Simulation summary

crystal	space group	case	theory	remark	result	experiment
Al₂Ti₅C₃ MAX phase	-	biaxially strained by +2% in the (112̄0) plane	DFT-r2SCAN	-	cell parameter a 3.104 Å; cell parameter along the c axis 49.49 Å; calculated density 4.028 g/cm^3; average nearest-neighbor distance 2.270 Å; shortest Ti–neighbor distance in the first coordination shell 2.072 Å; distance from titanium to the furthest atom in its first coordination sphere 2.231 Å	unstrained Al2Ti5C3 (R-3m): a = 3.064, c = 48.23 Å (powder, X-ray diffraction)
BiTlInCs	R3m, No. 160	-	DFT-r2SCAN	doubtful	cell parameter a 5.105 Å; cell parameter along the c axis 22.20 Å	-
YCoIr4	Cmmm	at 5 GPa	DFT-r2SCAN	-	cell parameter a 5.287 Å; length of lattice vector b 8.644 Å; cell parameter along the c axis 4.209 Å; calculated density 15.83 g/cm^3; average nearest-neighbor distance 2.566 Å; shortest Co–neighbor distance in the first coordination shell 2.464 Å	-
BiCoRbCl₆	P312, No. 149	NM calculation	DFT-r2SCAN	-	cell parameter a 6.716 Å; cell parameter along the c axis 7.049 Å; calculated density 3.414 g/cm^3; average nearest-neighbor distance 2.504 Å	-
InLuSr₂Te₄	P2/m, No. 10	46% unlike-species pairs, P2/m ordering	DFT-r2SCAN	-	cell parameter a 7.822 Å; length of lattice vector b 4.595 Å; cell parameter along the c axis 8.204 Å; calculated density 5.796 g/cm^3; average nearest-neighbor distance 3.173 Å	-
alpha-perfluoromethane	-	at a pressure of 0.5 GPa	HSE06+D3	doubtful: two programs disagree under rVV10	cell parameter a 8.378 Å; length of lattice vector b 4.208 Å; cell parameter along the c axis 8.188 Å; volumetric strain -6.152 %	CF4 (C2/c): a = 8.435, b = 4.32, c = 8.48 Å (diffraction, on the paper's own axes)
FeZr₂Si₂	C2/m, No. 12	[001] axis strained uniaxially by -0.5%	DFT-r2SCAN	-	cell parameter a 9.859 Å; length of lattice vector b 3.909 Å; cell parameter along the c axis 9.418 Å; calculated density 6.131 g/cm^3; average nearest-neighbor distance 2.458 Å; shortest Si–neighbor distance in the first coordination shell 2.244 Å	-
InScK₂O₄	P6̄m2, No. 187	biaxially strained by -1% in the (0001) plane	DFT-HSE06	-	cell parameter a 3.231 Å; cell parameter along the c axis 24.65 Å; calculated density 4.501 g/cm^3; average nearest-neighbor distance 2.307 Å; shortest K–neighbor distance in the first coordination shell 2.693 Å; distance from potassium to the furthest atom in its first coordination sphere 2.719 Å	-
Zr2FeIr	P4/mmm	spins parallel	DFT-PBEsol	-	cell parameter a 4.520 Å; cell parameter along the c axis 3.251 Å; calculated density 10.76 g/cm^3; average nearest-neighbor distance 2.784 Å	-
hexagonal zinc telluride	P6₃mc, No. 186	-	DFT-PBEsol	-	cell parameter a 4.280 Å; cell parameter along the c axis 7.046 Å; calculated density 5.732 g/cm^3; average nearest-neighbor distance 2.627 Å	a = 4.31, c = 7.09 Å (hexagonal high-temperature form, high-temperature form, above 430 C); ZnTe (cubic, F-43m): density 5.67 g/cm³ (single crystal)
NiSe₅SF₂	P1, No. 1	-	r²SCAN+rVV10	doubtful: two programs disagree under rev-vdW-DF2	cell parameter a 4.188 Å	-
Ge₄SSe₂Te	P2/m, No. 10	at a pressure of 1.5 GPa	DFT-r2SCAN	-	cell parameter a 6.867 Å; length of lattice vector b 3.974 Å; cell parameter along the c axis 6.886 Å; calculated density 5.703 g/cm^3; average nearest-neighbor distance 2.777 Å; shortest S–neighbor distance in the first coordination shell 2.760 Å	-
cadmium hexafluorozirconate (CdZrF₆)	P3̄1c, No. 163	-	DFT-HSE06	-	cell parameter a 5.595 Å; cell parameter along the c axis 10.22 Å; calculated density 3.809 g/cm^3; average nearest-neighbor distance 2.042 Å; shortest Cd–neighbor distance in the first coordination shell 2.244 Å; distance from cadmium to the furthest atom in its first coordination sphere 2.244 Å	-
Na4GaCl5	C2/m	-	DFT-HSE06	-	cell parameter a 13.52 Å; length of lattice vector b 4.041 Å; cell parameter along the c axis 10.01 Å; calculated density 2.369 g/cm^3; average nearest-neighbor distance 2.830 Å; interaxial angle β in the conventional cell 119.7 °	-
TaSn2	P6222	-	DFT-r2SCAN	-	cell parameter a 5.366 Å; cell parameter along the c axis 7.415 Å; calculated density 11.27 g/cm^3; average nearest-neighbor distance 2.915 Å	-
PbCu₆	R3̄m, No. 166	-	DFT-r2SCAN	-	cell parameter a 4.102 Å; cell parameter along the c axis 19.99 Å; calculated density 10.07 g/cm^3; average nearest-neighbor distance 2.459 Å	-
Hg₃MgSe₃Te	P3m1, No. 156	biaxially strained by -1.5% in the (112̄0) plane	DFT-r2SCAN	-	cell parameter a 4.381 Å; cell parameter along the c axis 14.15 Å; calculated density 6.883 g/cm^3; average nearest-neighbor distance 2.652 Å; shortest Te–neighbor distance in the first coordination shell 2.775 Å; distance from tellurium to the furthest atom in its first coordination sphere 2.827 Å	-
inverse spinel dimagnesium titanate	Imma, No. 74	biaxially strained by +1.5% in the (010) plane	DFT-PBEsol	-	cell parameter a 6.019 Å; length of lattice vector b 5.911 Å; cell parameter along the c axis 8.600 Å; calculated density 3.484 g/cm^3; average nearest-neighbor distance 1.977 Å; shortest Mg–neighbor distance in the first coordination shell 1.968 Å	unstrained Mg2TiO4 (Fd-3m): density 3.52 g/cm³ (293 K)
IrFeHf₂	P4/mmm, No. 123	-	DFT-PBEsol	-	cell parameter a 4.478 Å; cell parameter along the c axis 3.216 Å; calculated density 15.58 g/cm^3; average nearest-neighbor distance 2.757 Å	-
MoV₂CrO₆	R3, No. 146	biaxially strained by -0.8% in the (0001) plane	DFT-PBEsol	-	cell parameter a 4.697 Å; cell parameter along the c axis 14.92 Å; calculated density 6.043 g/cm^3; average nearest-neighbor distance 1.944 Å; shortest Cr–neighbor distance in the first coordination shell 1.925 Å; distance from chromium to the furthest atom in its first coordination sphere 1.989 Å	-
ReUB₃	P6₃/mmc, No. 194	biaxially strained by +1.2% in the (0001) plane	DFT-r2SCAN	-	cell parameter a 5.122 Å; cell parameter along the c axis 5.068 Å; calculated density 13.17 g/cm^3; average nearest-neighbor distance 2.029 Å; shortest U–neighbor distance in the first coordination shell 2.605 Å; distance from uranium to the furthest atom in its first coordination sphere 2.725 Å	unstrained ReUB3 (P63/mmc): a = 5.083, c = 5.095 Å (diffraction)
stannic fluoride (SnF₄)	C2/c, No. 15	-	HSE06+D3	-	cell parameter a 10.04 Å; length of lattice vector b 4.910 Å; cell parameter along the c axis 4.880 Å; calculated density 5.460 g/cm^3; average nearest-neighbor distance 2.072 Å; interaxial angle β in the conventional cell 99.98 °	SnF4 (tetragonal, I4/mmm): density 4.78 g/cm³
Ti₃Te₄	C2/m, No. 12	at a pressure of 4.5 GPa	DFT-r2SCAN	-	cell parameter a 14.15 Å; length of lattice vector b 3.749 Å; cell parameter along the c axis 6.937 Å; calculated density 6.795 g/cm^3; average nearest-neighbor distance 2.723 Å; shortest Ti–neighbor distance in the first coordination shell 2.692 Å	-
Fe₂NbBa₃S₉	P3̄m1, No. 164	at a pressure of 1 GPa	DFT-r2SCAN	-	cell parameter a 6.750 Å; cell parameter along the c axis 8.330 Å; calculated density 4.572 g/cm^3; average nearest-neighbor distance 2.583 Å; shortest Fe–neighbor distance in the first coordination shell 2.341 Å; distance from iron to the furthest atom in its first coordination sphere 2.415 Å	-
NiCuYGe₂	I4̄m2, No. 119	-	DFT-PBEsol	-	cell parameter a 4.011 Å; cell parameter along the c axis 9.917 Å; calculated density 7.419 g/cm^3; average nearest-neighbor distance 2.507 Å	-
BiInRb₂I₆	R3, No. 146	-	DFT-HSE06	-	cell parameter a 8.805 Å; cell parameter along the c axis 22.22 Å; calculated density 4.195 g/cm^3; average nearest-neighbor distance 3.246 Å	-
monostrontium ruthenate (SrRuO₃)	P6₃mc, No. 186	-	DFT-r2SCAN	-	cell parameter a 5.554 Å; cell parameter along the c axis 5.076 Å; calculated density 5.796 g/cm^3; average nearest-neighbor distance 2.095 Å; shortest Ru–neighbor distance in the first coordination shell 1.979 Å; distance from ruthenium to the furthest atom in its first coordination sphere 2.002 Å	SrRuO3 (orthorhombic, Pnma): density 6.484 g/cm³
ordered Bi₂S₁.₅Te₁.₅	R3m, No. 160	-	r²SCAN+D3(BJ)	-	cell parameter a 4.194 Å; cell parameter along the c axis 59.45 Å; calculated density 7.234 g/cm^3; average nearest-neighbor distance 2.955 Å	-
Fe₅Si	Cmmm, No. 65	-	DFT-PBEsol	-	cell parameter a 2.788 Å; length of lattice vector b 11.79 Å; cell parameter along the c axis 3.882 Å; calculated density 7.995 g/cm^3; average nearest-neighbor distance 2.390 Å	-
Zn₇S₃Se₄	Imm2, No. 44	-	DFT-r2SCAN	-	cell parameter a 3.922 Å; length of lattice vector b 27.50 Å; cell parameter along the c axis 5.533 Å; calculated density 4.840 g/cm^3; average nearest-neighbor distance 2.379 Å; shortest Se–neighbor distance in the first coordination shell 2.428 Å	-
zinc monoxide (ZnO)	P3m1, No. 156	[112̄0] axis strained uniaxially by -1.2%	DFT-r2SCAN	-	cell parameter a 3.237 Å; cell parameter along the c axis 13.18 Å; calculated density 5.706 g/cm^3; average nearest-neighbor distance 1.973 Å; shortest O–neighbor distance in the first coordination shell 1.972 Å; distance from oxygen to the furthest atom in its first coordination sphere 1.976 Å	unstrained ZnO (zincite, P63mc): density 5.66 g/cm³ (293 K)
ZrIn₄Te₄	P1̄, No. 2	[001] axis strained uniaxially by -1%	DFT-PBEsol	-	cell parameter a 4.210 Å; length of lattice vector b 7.294 Å; cell parameter along the c axis 9.493 Å; calculated density 6.558 g/cm^3; average nearest-neighbor distance 2.984 Å; shortest In–neighbor distance in the first coordination shell 3.080 Å	-